| compound | space group | case | theory | remark | result | measured |
|---|---|---|---|---|---|---|
| FeC₂N₂S₂ | C2/m | ε = +1.5% along [100], all other strain components zero | LDA | not the ground state | net magnetic moment μ 0.6 μB/atom | - |
| 1T-VSe2 | P-3m1 | +2% uniaxial strain along [0001] | r2SCAN+D3(BJ) | - | average strain perpendicular to the loading direction -0.202 % | - |
| ordered CuLuS₀.₅Te₁.₅ | C2 | - | PBEsol | - | density of states within about 0.2 eV of the Fermi energy 0.043 states/eV per atom | - |
| Cd₂Pb₃S₃Se₂ | Imm2 | fixed Cd₂Hg₃S₃Se₂ cell | r²SCAN | without LO-TO splitting | highest-frequency Γ mode without LO–TO splitting 338 cm⁻¹ | - |
| VRuCo₂ | P4/mmm | - | HSE12s | - | mean atomic volume 11 Å³ per atom | - |
| ordered Al₀.₅Ga₀.₅N | R3m | - | PBEsol | without LO-TO splitting | highest-frequency Γ mode without LO–TO splitting 777 cm⁻¹ | - |
| CsCl-type CoFe | - | - | r²SCAN | - | density of states within about 0.2 eV of the Fermi energy 0.342 states/eV per atom; average v_F 6.661 10⁵ m/s; spin polarization P close to the Fermi level -25.07 %; maximum site-projected spin moment 3.102 Bohr magnetons | ordered moment 3 μB (CuZn type, for Fe, ordered state) |
| CsMgAgSe₂ | Cmme | fixed CsMgAgS₂ cell | r2SCAN+D3(BJ) | - | orientationally averaged electronic relative permittivity ε_r,∞ 4.970; n_∞ (orientational average) 2.229 | - |
| HgV2O6 | Amm2 | - | PBEsol | - | electron band mass 1.07 m_e | - |
| YZrCu2 | Amm2 | on the lattice of YZrPd2 | r²SCAN | - | density of states within about 0.2 eV of the Fermi energy 0.935 states/eV per atom; average v_F 2.236 10⁵ m/s; orientationally averaged unscreened plasma frequency 2.692 eV; bulk resistivity × MFP, directional mean 19.31 10⁻¹⁶ Ω m² | - |
| Na₂SbO₃F | I4mm | - | r2SCAN+D3(BJ) | - | orientationally averaged electronic relative permittivity ε_r,∞ 2.829; n_∞ (orientational average) 1.682; birefringence Δn (n_e − n_o) -0.121 | - |
| ordered MgGa₁.₅Al₀.₅O₄ | R3m | biaxial ε_∥ = -1.5%, (0001) plane | r²SCAN | - | softest optical mode frequency at q = 0 (negative if unstable) 126.2 cm⁻¹; κ_l,avg (300 K) 21.26 W/(m K); phonon thermal conductivity κ_ph in the plane normal to c at 300 K 21.40 W/(m K); c-axis lattice thermal conductivity at 300 K 21.00 W/(m K); directionally averaged lattice thermal conductivity at 300 K without isotope scattering 21.47 W/(m K) | - |
| Pb₃SnSTe₃ | R3m | under uniaxial strain of +1% in the [0001] direction | PET-OMAD-S (machine-learned potential) | - | mean atomic volume 31 Å³ per atom | - |
| Hf₃Pt₂SSe₉ | P3m1 | under uniaxial strain of +0.5% in the [11̄00] direction | rVV10 | - | softest optical mode frequency at q = 0 (negative if unstable) 12.78 cm⁻¹ | - |
| Y4Au3Li | P4/mmm | - | HSE06 | - | mean atomic volume 24 Å³ per atom | - |
| TiIrRhIn | I4̄m2 | - | HSE06 | - | softest optical mode frequency at q = 0 (negative if unstable) 138.0 cm⁻¹ | - |
| Li2PbTe3 | Imm2 | - | PET-OMat-S (machine-learned potential) | - | mean atomic volume 34 Å³ per atom | - |
| Ta₂AgAl | I4/mmm | - | EAM (force field) | doubtful: it relaxed to a cell whose proportions differ from the given one's by over 8% | softest optical mode frequency at q = 0 (negative if unstable) 69.16 cm⁻¹ | - |
| Ca₄SnN₄ | P1̄ | fixed Ca₄TiN₄ cell | r²SCAN | - | softest optical mode frequency at q = 0 (negative if unstable) 87.24 cm⁻¹ | - |
| CsSrH2F | P4/mmm | +2% biaxial strain in the (001) plane | r²SCAN | - | softest optical mode frequency at q = 0 (negative if unstable) 32.12 cm⁻¹; orientationally averaged electronic relative permittivity ε_r,∞ 2.707; n_∞ (orientational average) 1.645; birefringence Δn (n_e − n_o) -0.017 | - |
| HgSiF6 | R-3 | on the lattice of HgGeF6 | r²SCAN | - | softest optical mode frequency at q = 0 (negative if unstable) 96.66 cm⁻¹; orientationally averaged electronic relative permittivity ε_r,∞ 2.298; n_∞ (orientational average) 1.516; birefringence Δn (n_e − n_o) 0.026 | - |
| Cd3HgS2Te2 | P3m1 | +2% uniaxial strain along [0001] | r²SCAN | - | average strain perpendicular to the loading direction -0.608 % | - |
| Al₂BiSbO₈ | Cmmm | - | LDA | - | theoretical E_gap 0.6 eV | - |
| Sr₂N₂Cl | C2/c | - | PBEsol | - | density of states within about 0.2 eV of the Fermi energy 0.443 states/eV per atom; Hill shear modulus 24.91 GPa; VRH-averaged elastic modulus E 63.95 GPa; Poisson's ratio (Hill) 0.284; speed of sound (longitudinal, polycrystalline) 4.472 km s⁻¹; speed of sound (shear waves, polycrystal) 2.457 km s⁻¹ | - |
| TaIrCuAl | F4̄3m | - | r²SCAN | - | C44 99.19 GPa; Poisson's ratio (Hill) 0.416 | - |
| ZnAl2Se4 | I-4 | - | LDA | - | mean atomic volume 23 Å³ per atom | volume 23.58 Å³/atom (diffraction) |
| AlP | P42/mnm | +1.5% uniaxial strain along [001] | PET-OMAD-S (machine-learned potential) | - | κ_l,avg (300 K) 37.95 W/(m K); phonon thermal conductivity κ_ph in the plane normal to c at 300 K 32.77 W/(m K); c-axis lattice thermal conductivity at 300 K 48.33 W/(m K); directionally averaged lattice thermal conductivity at 300 K without isotope scattering 37.95 W/(m K) | unstrained AlP (zincblende, F-43m): thermal conductivity 90 W/(m K) (298 K), thermal conductivity 0.9 W/(cm K) |
| Cs2RbInI4 | P2/m | - | mBEEF | - | mean atomic volume 55 Å³ per atom | - |
| Sc₄P₃Se | Pm3̄m | - | PBEsol | - | Poisson's ratio (Hill) 0.231; speed of sound (longitudinal, polycrystalline) 6.997 km s⁻¹; speed of sound (shear waves, polycrystal) 4.138 km s⁻¹; Θ_D (elastic) 516.5 K | - |
| ScAgAl | Amm2 | - | PBEsol | doubtful: it relaxed to a cell whose proportions differ from the given one's by over 8% | mean atomic volume 18 Å³ per atom | - |
| LiCu₃TiSe₄ | P4̄3m | - | HSE06 | without LO-TO splitting | highest-frequency Γ mode without LO–TO splitting 347 cm⁻¹ | - |
| W3N | P6322 | - | r²SCAN | - | ΔE_f 0.0 eV/atom | - |